DFT results

compound & space group & case & theory & remark & enthalpy of formation [eV/atom] & measured \\
\hline
ordered Ga0.5Al0.5N & P4/mmm, tetragonal & - & r2SCAN+SOC & - & -0.79 & - \\
Ag3Sb & Pmmn & - & optB88-vdW & doubtful: it includes the strain energy of another functional's geometry & 0.05 & formation enthalpy 0.841 kJ/mol (extrapolated from 350–500 K, at 298 K, by a solid-state galvanic cell) \\
CoPtNi & P3m1, trigonal & - & MACE-MPA-0 (machine-learned potential) & - & 0.00 & - \\
YNiAl & P-62m & - & WC & doubtful: it includes the strain energy of another functional's geometry & -0.61 & - \\
Pt8GeSi3 & C2/m & - & r2SCAN & - & -0.69 & - \\
Hf2O2STe & P2_1, monoclinic & - & LDA & - & -2.51 & - \\
VNbSe4 & P2/m, monoclinic & nanosheet, 1 layer thick & MACE-MPA-0 (machine-learned potential) & doubtful: it includes the strain energy of another functional's geometry & -0.73 & - \\
Tl3Cl2I & P-6m2, hexagonal & - & LDA & doubtful: it includes the strain energy of another functional's geometry & -0.94 & - \\
Cu3PtAl12 & Im-3m, cubic & - & LDA & doubtful: it includes the strain energy of another functional's geometry & -0.14 & - \\
Ca3GaAl2Sb & Imm2, orthorhombic & - & SevenNet-l3i5 (machine-learned potential) & - & -0.49 & - \\
BiSbSeTe2 & R3m, rhombohedral & nanosheet, 1 layer thick & r2SCAN+rVV10 & doubtful: it includes the strain energy of another functional's geometry & -0.17 & - \\
ScVB2 & P2_1/m, monoclinic & - & PET-OMat-S (machine-learned potential) & - & -0.52 & - \\
HfVO4 & Pc, monoclinic & - & SCAN & doubtful: it includes the strain energy of another functional's geometry & -3.28 & - \\
Cs4Si2AsP3 & Cm, monoclinic & - & PBEsol & - & -0.51 & - \\
Be2Cd2Se3Te & Pmm2, orthorhombic & - & PBE & - & -0.55 & - \\
YIn2GaN4 & Cm, monoclinic & - & r2SCAN+D3(BJ) & - & -0.60 & - \\
ordered Si0.5Ge0.5 & P-6m2, hexagonal & - & PET-MAD-S 1.6 (machine-learned potential) & - & 0.02 & - \\
Na2CdSnSe4 & C2/m, monoclinic & - & PET-OMat-S (machine-learned potential) & - & -0.71 & - \\
WGeSi & I4mm, tetragonal & - & r2SCAN+D3(BJ)-ATM & - & -0.11 & - \\
CdSnO3 & C2/m & - & MACE-MPA-0+D3(BJ) (machine-learned potential) & - & -1.58 & - \\
Ga4PAs2Sb & Cm & - & PET-OMat-S (machine-learned potential) & - & -0.27 & - \\
Au3CuSn4 & C2/m, monoclinic & - & LDA & doubtful: it includes the strain energy of another functional's geometry & -0.09 & - \\
TaGeC2 & P63mc & - & PET-OMAD-S (machine-learned potential) & - & 0.36 & - \\
ScGe2SbS5 & P3m1, trigonal & nanosheet, 1 layer thick & LDA & doubtful: it includes the strain energy of another functional's geometry & -0.77 & - \\